With r2SCAN+rVV10, we obtain for Nb2PtTe6 in C2/m a bulk modulus of 42 GPa.
With r2SCAN+rVV10, we obtain for SrSn2 in P-3m1 a shear modulus G of 22 GPa and a Young's modulus of 56 GPa.
With r²SCAN, we obtain for Cu₃Co₉O₁₆ in C222, #21 an average volume per atom of 9.2 Å3/atom.
With r2SCAN+D4, we obtain for TaTeS in P2₁/m, #11 a density of 7.93 g/cm³, an energy relative to competing phases of 55 meV atom⁻¹ and a density of states at the Fermi energy of 0.40 per eV per atom.
Calculations on Al₁₇O₂₁N₃ in P1, #1 with HSE yield an average volume per atom of 9.1 Å3/atom.
Calculations on Y₂Hf₂N₃(101̄7) surface in R3̄m, #166 with learned potential, on a structure that it relaxed and DFT didn't yield a CO adsorption energy from a machine learning potential (structure relaxed with that potential, not DFT) of -2.50 eV.
Calculations on interstitial H in Cu2BeSnSe4 in I-4 with r2SCAN+rVV10, against HSE06's band edges yield a depth of the deepest CTL from the closest band edge of 0.21 eV, a donor ionization energy of 0.21 eV, an acceptor level position above Ev of 1.02 eV and a defect formation energy of interstitial hydrogen in the +1 charge state for EF at the top of the valence band of 1.10 eV.
Calculations on interstitial Cl in HfNb2C2 in Immm with r²SCAN yield a binding energy of a single interstitial Cl atom of 0.15 eV, a ΔV on adding one Cl atom of 10.3 Å³ and a change in total magnetic moment of the cell on adding one Cl atom of 0.00 Bohr magnetons.
Calculations on Y₄In₂O in I4/mmm, #139 with r²SCAN yield a proportion of the equilibrium crystal habit covered by {001} faces of 32 %.
Calculations on Tl4PbSe3 in I4/mcm with HSE06 with spin-orbit coupling yield a theoretical band gap of 0.00 eV. Experimentally, Tl4PbSe3 (tetragonal, P4/ncc) has a band gap of 0.34 eV (single crystal, ellipsometry / UV-vis diffuse reflectance).
With r²SCAN, we obtain for ε-Ti₂N a density of 4.95 g/cm³, an energy relative to competing phases of -52 meV atom⁻¹, a cohesion energy of 6.18 eV/atom and a density of states at the Fermi energy of 0.45 per eV per atom. In experiments on Ti2N (P42/mnm), the density is 4.913 g/cm³ (X-ray density).
With r²SCAN, we obtain for Sc₄O in P2/m, #10 a total magnetic moment per atom of 0.00 μB per atom.
With r²SCAN, we obtain for Mg₂Te₃O₈ in C2/c, #15 an average volume per atom of 14.5 Å3/atom.
Calculations on FePt₈Ga₇Sn₈ in F4̄3m, #216 (element: Fe) with r²SCAN yield a site-to-site spread in ⁵⁷Fe isomer shift (δ_max − δ_min) of 0.00 mm/s and a ⁵⁷Fe quadrupole splitting of 0.10 mm/s.
With r²SCAN, we obtain for Hf₃O₃N₂ in Cmcm, #63 a density of 9.12 g/cm³, an energy relative to competing phases of 25 meV atom⁻¹ and a cohesion energy of 7.65 eV/atom.
Calculations on GdNiSb₂(101) surface in P4/nmm, #129 with r²SCAN yield a surface energy of 0.80 J m⁻².